At the HSE06 level, KNiGaF6 in P312 (spins 120° spiral) shows a maximum local spin moment of 1.788 μ_B.
According to r²SCAN, K1 Sb1 Sn1 in P6_3mc, no. 186 has a lattice parameter a of 4.416 Å, a c-axis lattice parameter of 13.10 Å, a mass per unit volume of 4.198 g/cm^3 and a nearest-neighbor distance averaged over all atoms of 3.132 Å. Experimentally, it has a = 4.359, c = 13.15 Å (experimental value quoted from Lii and Haushalter).
At the N12-SX level, LiICl2 in P63/mmc (at 2 GPa) shows a calculated E_gap of 1.83 eV.
According to PBE0, Li2 Pb1 S2 Se2 Sn1 in P-42m, no. 111 (P2 order with 67% unlike pairs) (remark: doubtful: it includes the strain energy of another functional's geometry) has a relative energy E_rel (reference: C2 ordering) of 10.44 meV/atom.
According to GGA-PBEsol, Ni1 Pb1 Y1 in P6_3/mmc, no. 194 has a lowest zone-center optical phonon frequency (negative if imaginary) of -47.69 1/cm.
At the GGA-PBEsol level, zirconium germanate (ZrGeO4) in Pmmm, no. 47 shows a cell volume per atom of 11.3 Å³/atom. When ZrGeO4 (I41/a) is measured, the volume is 10.41 Å³/atom (diffraction).
According to r²SCAN, Ag3 As1 K3 Sb1 in R3m, no. 160 (at 1.5 GPa) has a cell volume per atom of 27.9 Å³/atom.
At the GGA-PBEsol level, Mn1 P2 W1 in P6_3/mmc, no. 194 shows a D(E) averaged from about 0.2 eV below to about 0.2 eV above EF of 0.501 states/eV per atom, a maximum local spin moment of 1.610 μ_B, a MCA energy (positive for easy-axis anisotropy) of -0.160 meV/atom, a magneto-crystalline anisotropy energy (MAE) per volume (positive values favour an easy axis) of -1.942 MJ/m³, an orbital part of the moment on the most strongly magnetic element of 0.015 μ_B and a Hill-averaged shear modulus GH of 136.8 GPa.
At the MACE-MPA-0 (machine-learned potential) level, TaTi5C4 in P3m1 shows a cell volume per atom of 12.6 Å³/atom.
At the r²SCAN level, VW3O8 in Immm (-3.6% uniaxial strain along [001]) shows a D(E) averaged from about 0.4 eV below to about 0.4 eV above EF of 0.325 states/eV per atom, a spin polarization P close to the Fermi level of -17.82 %, a maximum local spin moment of 1.821 μ_B and a uniaxial stress (+ tensile, − compressive) of -20.16 GPa.
At the PET-MAD-S 1.6 (machine-learned potential) level, Ag1 Au4 Pd1 Sn2 in Pmm2, no. 25 shows a cell volume per atom of 18.6 Å³/atom.
At the WC level, HfCr2TiN2 in Pm shows a total magnetic moment per atom of 0.25 μB/atom.
At the HSE12 level, In1 Rh1 U1 in P-62m, no. 189 shows a calculated E_gap of 0.00 eV.
According to HSE06, As2 In6 P1 Sb3 in Cm, no. 8 has a cell volume per atom of 31.2 Å³/atom.
According to LDA, Hg3 Mg1 S1 Se1 Te2 in Cm, no. 8 (remark: doubtful: it includes the strain energy of another functional's geometry) has an enthalpy of formation of -0.43 eV per atom.
According to r²SCAN+D3(BJ), Hf1 S4 Se6 Sn4 in P3m1, no. 156 (-1% biaxial strain in the (0001) plane) has a median of the optical transition energies of 5.053 eV, an E(ε) − E(0) of 2.428 meV/atom and an average in-plane stress (tensile positive) of -1.547 GPa.
According to r²SCAN+rVV10, Cl1 Co1 Se1 in C2/m, no. 12 has a cell volume per atom of 18.8 Å³/atom.
At the GGA-PBEsol level, LaY3Ag4O4 in I4mm (+2% biaxial strain in the (100) plane) shows a cell volume per atom of 19.1 Å³/atom.
At the GGA-PBEsol level, CsK2TlCl4 in P2/m (+1.5% biaxial strain in the (010) plane) shows a me* of 0.66 m_0.
According to LDA, hexagonal MnNiSi has a D(E) averaged from about 0.2 eV below to about 0.2 eV above EF of 0.814 states/eV per atom, a spin polarization P close to the Fermi level of -26.60 %, a maximum local spin moment of 1.769 μ_B, a MCA energy (positive for easy-axis anisotropy) of 0.028 meV/atom, a magneto-crystalline anisotropy energy (MAE) per volume (positive values favour an easy axis) of 0.419 MJ/m³ and an orbital part of the moment on the most strongly magnetic element of 0.018 μ_B.
At the r²SCAN+D3(BJ) level, C8H6IN in P-1 shows a cell volume per atom of 12.0 Å³/atom.
At the GGA-PBEsol level, Pt6In in R-3 (remark: without LO-TO splitting) shows a highest phonon wavenumber at q = 0 (without LO–TO splitting) of 176 1/cm.
At the r²SCAN level, Tl1 Y3 in Pm-3m, no. 221 shows a lowest zone-center optical phonon frequency (negative if imaginary) of 81.81 1/cm.
According to GGA-PBEsol, Cd2 In1 O6 Sb1 in R3, no. 146 has a cell volume per atom of 12.6 Å³/atom.